First-principles data

TiGe (P63/mmc)
functional: r²SCAN
density of states within about 0.2 eV of the Fermi energy: 0.286 states/eV per atom

CoAl (P63/mmc), spins alternating (0001) planes
functional: GGA-PBE
magnetic moment per atom: 0.0 μB per atom

ScInN2 (C2/m), -0.75% biaxial strain in the (001) plane
functional: PET-MAD-S 1.6 (machine-learned potential)
lowest optical-branch frequency at the BZ center (negative for an imaginary mode): 135.5 1/cm

Al3As2P (Cmc21)
functional: GGA-PBEsol
polycrystalline longitudinal elastic wave velocity vl: 6.297 km/s
transverse elastic wave velocity in the polycrystal: 3.486 km/s
Debye temperature derived from elastic moduli: 412.3 K

Al3NPAs (P3m1), -2.4% uniaxial strain along [0001]
functional: HSE
computed minimum vertical band gap: 0.305 eV

CoVO2F4 (P31)
functional: PBE+U
lattice parameter a: 5.311 Å
c lattice constant: 13.26 Å

SnGeO4 (Pmn21)
functional: SevenNet-0+D3(BJ) (machine-learned potential)
cell volume per atom: 11 Å3/atom

Pb2BiPS6 (C2/m)
functional: LDA
remark: doubtful
density of states within about 0.2 eV of the Fermi energy: 0.277 states/eV per atom

GaInN2 (R-3m), -3.6% biaxial strain in the (0001) plane
functional: HSE06@PBE
computed bandgap energy: 1.9 eV
measured: In0.5Ga0.5N (alloy, wurtzite, P63mc): band gap = 1.75 eV (film, 295 K, optical absorption)

K2AgNbS4 (Fddd)
functional: r²SCAN
remark: doubtful
electron band mass: 1.73 m0

cuprite (Cu2O)
functional: PBE0
computed minimum vertical band gap: 2.740 eV
measured: band gap = 2.1 eV (cuprite)

SnSi9 (Cm)
functional: GGA-PBE
computed minimum vertical band gap: 0.566 eV

Ba2NF (P-3m1)
functional: GLLB-SC
computed minimum vertical band gap: 3.625 eV

Pt6AgIn (P4/mmm)
functional: r²SCAN
density of states within about 0.2 eV of the Fermi energy: 0.864 states/eV per atom

cubic SrF2
functional: GGA-PBEsol
lowest optical-branch frequency at the BZ center (negative for an imaginary mode): 212.6 1/cm
average electronic part of the relative permittivity: 2.287
measured: electronic permittivity = 2.08 (square of refractive index, labelled sodium D line)

SrSc2ZrO6 (R32)
functional: rigid-ion Morse (force field)
cell volume per atom: 13 Å3/atom

demicheleite-(I) (BiSI) (Pnma), -3% uniaxial strain along [100]
functional: r²SCAN+rVV10
computed bandgap energy: 2.0 eV
measured: unstrained BiSI (Pnma): band gap = 1.51 eV (powder, diffuse reflectance)

AlTaO4 (Pbcn), +0.8% biaxial strain in the (010) plane
functional: MACE-MPA-0 (machine-learned potential)
strain energy per atom: 1.635 meV per atom
average in-plane stress (σxx + σyy)/2 (tensile > 0): 3.133 GPa

Ti2ZrS3Se3 (P3m1), +4.5% uniaxial strain along [1-100], other dimensions held
functional: rev-vdW-DF2
strain energy per atom: 13.12 meV per atom
uniaxial normal stress (compression negative): 4.593 GPa

BiVTe4 (P-6m2), on the lattice of BiTaTe4
functional: PBE+D3(BJ)
average nearest-neighbor distance: 2.933 Å
average of the 6 shortest interatomic distances from the V site: 2.723 Å

TiSnS4 (P3m1)
functional: LDA+SOC
electron band mass: 0.83 m0

Hf4Ti3N7 (R-3m), +4.5% uniaxial strain along [0001], other dimensions held
functional: MACE-MPA-0 (machine-learned potential)
strain energy per atom: 27.45 meV per atom
uniaxial normal stress (compression negative): 17.33 GPa

HfZr2N3 (C2/m)
functional: SevenNet-0 (machine-learned potential)
cell volume per atom: 12 Å3/atom

B4NPAs2 (P-42m)
functional: PET-OMat-S (machine-learned potential)
remark: without LO-TO splitting
ω_max(Γ): 832 1/cm